Calculated properties

When GaAlO₃ (gallium aluminum oxide) (R3c) is calculated with DFT-r2SCAN, the calculated smallest direct gap is 4.89 eV and the calculated band gap in the presence of spin-orbit coupling is 4.80 eV. Measurements on GaAlO3 (alloy, R-3c) find a band gap of 6.45 eV (film, XPS energy-loss onset).

When CaSn3F12 (P-1) is calculated with DFT-HSE06, the calculated smallest direct gap is 4.97 eV and the calculated band gap in the presence of spin-orbit coupling is 4.91 eV.

When Ca₅Ag₄Mg₅F₂₄ (calcium silver magnesium fluoride) (P2₁/c) is calculated with DFT-HSE06, the calculated smallest direct gap is 4.43 eV.

We ran DFT-r2SCAN on Hg₂Pt₃S₈ (mercury platinum sulfide) (R3̄m) and found that its calculated smallest direct gap is 0.96 eV.

When LaAlN₂ (lanthanum aluminum nitride) (P4/nmm) is calculated with DFT-HSE06, the calculated smallest direct gap is 1.44 eV and the calculated band gap in the presence of spin-orbit coupling is 0.85 eV.

When Pb₃Pt₂Sn₅O₂₀ (lead platinum tin oxide) (Cmmm) is calculated with HSEsol, the calculated smallest direct gap is 1.78 eV, the calculated band gap in the presence of spin-orbit coupling is 1.66 eV, the density is 8.89 g/cc and the decomposition energy (negative if stable) is 34 meV/atom.

When SbSiN (Pca2₁) is calculated with DFT-HSE06, the calculated smallest direct gap is 0.43 eV and the calculated band gap in the presence of spin-orbit coupling is 0.33 eV.

We ran DFT-HSE06 on BeSc2S4 (Pnma) and found that its calculated smallest direct gap is 2.80 eV.